Simulation summary

Compound & Symmetry & Case & Functional & Remark & Result & experimental value \\
\hline
potassium tetrachloroplatinate & P4/mmm & neutral platinum vacancy, 28-site supercell & DFT-r2SCAN & - & cell spin magnetic moment 2 μ_B; largest local magnetic moment (spin contribution) 0.323 μ_B & - \\
SrCuP & P6$_{3}$/mmc & neutral copper-on-phosphorus antisite defect, supercell size: 24 atoms, reference: pure elements & DFT-r2SCAN & - & formation enthalpy 3.5 eV & - \\
SnGe3Si8 & P3m1 & P substituting for Si (site 4 of 8), 1 in 24 & PET-OMat-S (machine-learned potential) & - & substitution energy E$_{sub}$ 0.3 eV & - \\
WMo$_{2}$Se$_{6}$ & Cm & two-dimensional (2D) nanosheet, 2L & PBE+D3(BJ) & doubtful & ionization energy 5.0 eV & - \\
TiAgAl2 & P4/mmm & - & DFT-PBE & doubtful: it includes the strain energy of another functional's geometry & E$_{f}$ -0.3 eV atom⁻¹ & - \\
Nb$_{5}$MoN$_{6}$ & P-6m2 & - & DFT (LDA) & - & electronic density of states near the Fermi level (within about 0.4 eV) 0.287 states/eV per atom & - \\
Hf$_{2}$PbSi$_{3}$N$_{8}$ & C2 & - & DFT-PBE & doubtful: it includes the strain energy of another functional's geometry & enthalpy of mixing ΔH$_{mix}$ from the C2 end members Pb$_{3}$Si$_{3}$N$_{8}$ and Hf$_{3}$Si$_{3}$N$_{8}$ 29.86 meV per atom & - \\
MgIn$_{2}$(010) surface & C2/m & thickness t = 4.3 Å & DFT-PBEsol & - & ⟨d$_{NN}$⟩ 3.102 angstrom; separation of the film's two opposite outermost atomic planes 2.086 angstrom; min. internuclear distance 3.102 angstrom & - \\
CoNi$_{3}$Si$_{8}$ & Cmmm & substitutional copper on the nickel site (site 1 of 2), on 1 of 6 sublattice sites & DFT-PBEsol & - & electronic density of states near the Fermi level (within about 0.4 eV) 0.259 states/eV per atom & - \\
ordered Cd$_{0.75}$Zn$_{0.25}$O(010) surface & C2/m & thickness t = 8.2 Å & r2SCAN0+D4 & doubtful: the step to a band edge, which was taken from another method's bands, may not hold here & calculated lowest direct bandgap 1.734 eV & bulk Cd0.75Zn0.25O (alloy, Fm-3m): optical gap = 2.8 eV \\
InGa2P2As & Cm & - & vdW-DF & - & harmonic mean of the directional hole effective masses 0.154 m0 & - \\
Ga2Al3Sb5 & C2 & - & PW91 & doubtful: it includes the strain energy of another functional's geometry & E$_{f}$ -0.2 eV atom⁻¹ & - \\
ZrPtS$_{4}$ & P3m1 & - & r2SCANh & - & calculated max. energy gap near E$_{F}$ 1.106 eV; calculated HOMO-LUMO gap 1.106 eV & - \\
W$_{2}$MoGe$_{2}$Si$_{4}$ & Imm2 & substitutional bismuth on the silicon site (next to 4 Ge, 1 Mo, 1 Si and 4 W), on 1 of 12 sublattice sites & r2SCAN+SOC & - & electronic density of states near the Fermi level (within about 0.4 eV) 0.170 states/eV per atom & - \\
Hf5SnC6 & P-62m & - & PET-MAD-S 1.6 (machine-learned potential) & - & volume 15 A^3/atom & - \\
ordered Sc$_{0.75}$In$_{0.25}$N & C2/m & substitutional gallium on the indium site, on 1 of 4 sublattice sites & DFT (LDA) & doubtful: it includes the strain energy of another functional's geometry & substitution energy E$_{sub}$ -0.5 eV & - \\
SrCd$_{2}$Sb$_{2}$(11-20) surface & P-3m1 & thickness t = 4.7 Å & DFT-PBEsol & - & ⟨d$_{NN}$⟩ 2.913 angstrom; separation of the film's two opposite outermost atomic planes 2.868 angstrom; min. internuclear distance 2.819 angstrom & - \\
Ga$_{6}$P$_{3}$As$_{2}$Sb & P3m1 & - & DFT-PBE & - & elastic tensor component C$_{33}$ 133.5 GPa; elastic tensor component C$_{44}$ 36.51 GPa; polycrystalline Poisson's ratio ν (Hill average) 0.238; hardness (Vickers, empirical estimate) 6.053 GPa & - \\
SnPtSe$_{4}$ & P-3m1 & - & optB86b-vdW & - & electronic density of states near the Fermi level (within about 0.4 eV) 0.237 states/eV per atom & - \\
Al$_{2}$CS(11-20) surface & R3m & thickness t = 5.2 Å & DFT-PBEsol & - & EA 4.4 eV & - \\
CdI2-type magnesium chloride & - & two-dimensional (2D) nanosheet, 1 monolayer & rVV10 & - & calculated E$_{g}$ 5.9 eV & bulk MgCl2 (R-3m): band gap = 9.2 eV \\
VPtSi(110) surface & F-43m & thickness t = 8.2 Å & RPBE & doubtful: it includes the strain energy of another functional's geometry & specific surface energy 1.6 J m-2 & - \\
ordered Cs$_{0.5}$Rb$_{0.5}$NiCl$_{3}$ & P-6m2 & - & rVV10+U & doubtful: it includes the strain energy of another functional's geometry & enthalpy of mixing ΔH$_{mix}$ from the P63/mmc end members CsNiCl$_{3}$ and RbNiCl$_{3}$ 2.410 meV per atom & - \\
ordered Al$_{0.25}$Ga$_{0.75}$H$_{3}$ & R-3m & - & AM05 & - & volume 12 A^3/atom & - \\